Computed values

ordered HgAs0.5P1.5 in P21, no. 4, temperature: 600, bands: hse06, carriers: holes, doping: 19 | derived from AMSET without the carriers' screening of phonons (r2SCAN's bands fitted to HSE06's, with spin-orbit coupling), and from the phonons' Boltzmann equation (r2SCAN+rVV10) | p-type zT_max at 600 K with κ_lat extrapolated from 300 K: 1.36
Ba2HfTe4 in Pbam, no. 55, (021) facet | r2SCAN+rVV10 (remark: perhaps lowered by a distortion) | γ_surf: 0.43 J m-2
SrLa2Mn3Sn3 in P4/nmm, no. 129 | r2SCAN meta-GGA | V/N: 27.0 Å³ per atom
Mo2As in P4/nmm, no. 129, (001) facet | r2SCAN meta-GGA | work function φ: 3.85 eV
Cs2AlOHF5 in P21/c, no. 14 | HSE06 hybrid DFT | calculated E_g: 6.32 eV
delafossite CuAlO2 in R-3m, no. 166 | Meep, on r2SCAN+U with the gap of HSE06 | WGP ER (λ = 193 nm): 14.7 dB | WGP transmission T (λ = 193 nm): 25 %
Sb2Te5 in R-3m, no. 166 | r2SCAN meta-GGA | transport spin polarisation P_t (negative for minority spin): 0.00 % | lowest Drude plasma frequency in any crystal direction: 7.12 eV | ω_p (maximum over directions): 10.19 eV | ρλ product: 8.6 10⁻¹⁶ Ω m² | product of bulk resistivity and mean free path along the most favourable axis: 6.0 10⁻¹⁶ Ω m² | worst-axis ρλ product: 10.9 10⁻¹⁶ Ω m²
Zn2SiO4 in Pmn21, no. 31 | r2SCAN meta-GGA | low-frequency dielectric constant: 6.3 [expt.: Zn2SiO4 (R-3): static permittivity = 6.6 (polycrystal, millimetre-wave dielectric measurement)]